DFT results

AlBaGeH in #156, +0.8% uniaxial strain along [0001]
functional: SevenNet-0 (machine-learned potential)
strain energy per atom: 0.143 meV per atom
uniaxial stress (tension positive): 0.253 GPa

VSi3 in I4/mmm
functional: r2SCAN
ΔEf: 0.2 eV atom⁻¹

ZnBeS2 in #115
functional: RPBE
theoretical E_gap: 3.2 eV

Ruddlesden-Popper TiSr2O4, -2% biaxial strain in the (001) plane
functional: GW (G₀W₀@PBE)
theoretical E_gap: 4.0 eV
measured: unstrained TiSr2O4 (I4/mmm): band gap 3.5 eV (powder, UV-Vis against BaSO4)

Ru2LaP2 in #139
functional: PBE
D(E) averaged from about 0.2 eV below to about 0.2 eV above EF: 0.521 states/eV per atom

wurtzite InN, at 4.5 GPa
functional: PBEsol
elastic stiffness c44: 46.60 GPa
VRH Poisson's ratio: 0.350
polycrystalline longitudinal elastic wave velocity vl: 5.616 km/s
aggregate shear-wave velocity VS: 2.699 km/s
Debye temperature ΘD from the average sound velocity: 366.8 K
measured: InN (P63mc): C44 55 GPa (film, grazing-incidence inelastic x-ray scattering); InN (wurtzite, P63mc) at ambient pressure: Debye temperature 660 K (calorimetric, calorimetry)

Al3ScN4 in #8
functional: PBEsol
electron effective mass: 0.31 m_0

MoP in P-6m2, at 2 GPa
functional: vdW-DF-C09
mean atomic volume: 14 Å3/atom
measured: MoP (P-6m2) at ambient pressure: volume 14.35 Å³/atom (diffraction)

löllingite (FeAs2)
functional: LDA
theoretical smallest valence-to-conduction band gap at the same k-point: 0.440 eV

cubic SnMg2
functional: PBEsol
unit-cell edge length a: 6.746 Å
density ρ: 3.620 g/cm^3
mean distance to the closest neighbouring atom: 2.921 Å
measured: a = 6.765 Å (antifluorite, 298 K), density 3.53 g/cm³ (antifluorite)

HgMgS2 in #115
functional: PBEsol
remark: without LO-TO splitting
highest optical phonon frequency at Γ: 347 1/cm

zinc-blende CdTe
functional: PBEsol
theoretical smallest valence-to-conduction band gap at the same k-point: 0.646 eV
measured: band gap 1.5 eV (bulk)